Simulation summary

Al2In2SSe3 (space group No. 6) by PET-MAD-S 1.6+D3(BJ) (machine-learned potential) -> Voigt–Reuss–Hill shear modulus 17.66 GPa, Young's modulus (Voigt–Reuss–Hill average) 44.22 GPa, largest normal-mode wavenumber at the simulation cell's Brillouin-zone center 386.4 1/cm, Hill-averaged Poisson ratio 0.252
sodium gold cobalt oxide (Na2AuCoO4) (space group No. 38) by PBEsol (remark: not the ground state) -> Voigt–Reuss–Hill shear modulus 17.87 GPa, Young's modulus (Voigt–Reuss–Hill average) 47.66 GPa, largest local magnetic moment (spin contribution) 1.465 μB, Hill-averaged Poisson ratio 0.333, polycrystalline longitudinal elastic wave velocity v_l 3.633 km/s, v_t (polycrystal) 1.817 km/s
Ga2SeSi (space group No. 122) by PET-OMat-S (machine-learned potential) -> Voigt–Reuss–Hill shear modulus 34.60 GPa, Young's modulus (Voigt–Reuss–Hill average) 85.85 GPa, C11 87.02 GPa, C12 40.68 GPa, C13 38.01 GPa, C33 89.16 GPa
AlHRbSb (space group No. 160) by PBEsol -> Voigt–Reuss–Hill shear modulus 17.00 GPa, Young's modulus (Voigt–Reuss–Hill average) 42.28 GPa, C11 62.58 GPa, C12 23.66 GPa, C13 10.31 GPa
NaAuC2 (space group P4/mmm) by SOGGA -> Voigt–Reuss–Hill shear modulus 26.11 GPa, Young's modulus (Voigt–Reuss–Hill average) 67.26 GPa, C11 39.31 GPa, C12 15.50 GPa, C13 4.53 GPa, C33 585.9 GPa
NiZnAl4 (space group I41/amd) by SevenNet-l3i5 (machine-learned potential) -> Voigt–Reuss–Hill shear modulus 24.52 GPa, Young's modulus (Voigt–Reuss–Hill average) 67.42 GPa, C11 100.5 GPa, C12 83.25 GPa, C13 76.20 GPa, C33 140.0 GPa
LaO2Te2Y (space group No. 41) by SevenNet-0 (machine-learned potential) -> Voigt–Reuss–Hill shear modulus 27.48 GPa, Young's modulus (Voigt–Reuss–Hill average) 74.40 GPa, largest normal-mode wavenumber at the simulation cell's Brillouin-zone center 459.4 1/cm, ΔE_mix vs. Cmce LaTeO and Cmce YTeO 15.41 meV/atom, Hill-averaged Poisson ratio 0.354, polycrystalline longitudinal elastic wave velocity v_l 4.382 km/s
palladium platinum selenide (PdPt3Se8) (space group No. 148) by r2SCAN (remark: doubtful: differences from other cells or methods may come from unequal k-meshes, smearings or other settings) -> Voigt–Reuss–Hill shear modulus 29.48 GPa, Young's modulus (Voigt–Reuss–Hill average) 81.27 GPa, C11 151.6 GPa, C12 98.98 GPa, C13 88.17 GPa, C33 149.5 GPa
Au-Bi compound Au2Bi3 (space group No. 194) by PBEsol -> Voigt–Reuss–Hill shear modulus 8.05 GPa, Young's modulus (Voigt–Reuss–Hill average) 23.37 GPa, C11 91.73 GPa, C12 82.39 GPa, C13 67.82 GPa, C33 106.1 GPa
indium gallium sulfide (In7GaS8) (space group No. 8) by PET-OMat-S+D3(BJ) (machine-learned potential) -> Voigt–Reuss–Hill shear modulus 17.25 GPa, Young's modulus (Voigt–Reuss–Hill average) 43.40 GPa, largest normal-mode wavenumber at the simulation cell's Brillouin-zone center 322.8 1/cm, ΔE_mix vs. P63/mmc GaS and P63/mmc InS 9.630 meV/atom, Hill-averaged Poisson ratio 0.259
Sc-Zr-Ru compound Sc5ZrRu6 (space group No. 71) by PET-OMAD-S (machine-learned potential) -> Voigt–Reuss–Hill shear modulus 54.90 GPa, Young's modulus (Voigt–Reuss–Hill average) 146.4 GPa, Hill-averaged Poisson ratio 0.333, polycrystalline longitudinal elastic wave velocity v_l 5.238 km/s, v_t (polycrystal) 2.622 km/s, elastic Debye temperature θ_D 347.6 K
chalcopyrite As2CdGe by r2SCAN -> Voigt–Reuss–Hill shear modulus 30.86 GPa, Young's modulus (Voigt–Reuss–Hill average) 79.29 GPa, C11 92.42 GPa, C12 46.09 GPa, C13 48.72 GPa, C33 81.23 GPa [measured: shear modulus 29.5 GPa, Young's modulus 76.2 GPa, C11 98 GPa (single crystal), C12 60.5 GPa (single crystal), C13 59.6 GPa (single crystal), C33 83.4 GPa (chalcopyrite, single crystal, 290 K, ultrasonic wave velocity)]